MgIn₂Te₄ (magnesium indium telluride) (No. 82) by HSE -> computed min. direct gap 2.03 eV, computed band gap with SOC 1.72 eV
SrO2 (Immm) by HSE -> computed min. direct gap 4.42 eV, crystal density 4.35 g/cc, energy relative to competing phases 10 meV/atom; vs measured: SrO2 (tetragonal, I4/mmm): density 4.78 g/cm³ (298 K)
Li2CaTiO4 (I-42m) by HSE -> computed min. direct gap 6.40 eV, crystal density 3.07 g/cc, energy relative to competing phases 15 meV/atom
SrNdCuS3 (Pnma) by HSE (remark: 4f levels left out) -> computed min. direct gap 2.11 eV, computed band gap with SOC 2.10 eV; vs measured: band gap 1.94 eV (powder, diffuse reflectance)
U₂O₅ (diuranium pentoxide) (No. 15) by HSE -> computed min. direct gap 3.14 eV
hexagonal beryllium nitride by HSE -> computed min. direct gap 6.17 eV; vs measured: Be3N2 (Ia-3): band gap 3.8 eV (film, ellipsometry)
langasite-type Ba₃Zn₃(TeO₆)(PO₄)₂ by HSE -> computed min. direct gap 5.12 eV, computed band gap with SOC 5.05 eV, crystal density 5.09 g/cc, energy relative to competing phases -22 meV/atom
Na₂ZnSiS₄ (No. 82) by HSE -> computed min. direct gap 4.43 eV, crystal density 2.47 g/cc, energy relative to competing phases 14 meV/atom
Sr2AgO3 (Immm) by r2SCANh -> computed min. direct gap 0.90 eV, computed band gap with SOC 0.74 eV, crystal density 5.89 g/cc, energy relative to competing phases -8 meV/atom
feldspar-type SrGa₂Si₂O₈ by HSE -> computed min. direct gap 5.90 eV
SrMgO₂ (No. 152) by HSE -> computed min. direct gap 4.94 eV
CaYO₂(O₂) (No. 8) by HSE -> computed min. direct gap 2.22 eV, computed band gap with SOC 2.04 eV
AgInSeS (No. 9) by r2SCAN+rVV10 -> computed min. direct gap 0.61 eV
BaCa(O₂)₂ (No. 2) by r²SCAN -> computed min. direct gap 3.31 eV
CsAuI2Cl (I4/mmm) by HSE -> computed min. direct gap 0.85 eV, computed band gap with SOC 0.74 eV
AgCdAlTe3 (C2221) by HSE -> computed min. direct gap 1.81 eV, computed band gap with SOC 1.58 eV
TlGaSe2 (I4/mcm) by r2SCAN+rVV10 -> computed min. direct gap 0.74 eV
BiAl₂Se₄ (No. 126) by HSE -> computed min. direct gap 3.05 eV, computed band gap with SOC 2.09 eV
rock-salt manganese(II) oxide (No. 225) by HSE -> computed min. direct gap 3.61 eV, crystal density 5.43 g/cc, energy relative to competing phases 28 meV/atom; vs measured: density 5.365 g/cm³ (manganosite, periclase group)
C₂HCl₅ (No. 14) by HSE -> computed min. direct gap 6.18 eV
Ca₃Ti₂O₇ (No. 139) by HSE -> computed min. direct gap 3.86 eV; vs measured: Ca3Ti2O7 (Cmc21): band gap 3.94 eV (single crystal, 300 K, optical absorption)
ZnScGaO₄ (No. 11) by HSE -> computed min. direct gap 4.38 eV, computed band gap with SOC 4.14 eV
CsCuHfTe₃ (No. 11) by HSE -> computed min. direct gap 0.63 eV, computed band gap with SOC 0.44 eV
CoGa2O4 (Fd-3m) by r2SCAN+U -> computed min. direct gap 2.94 eV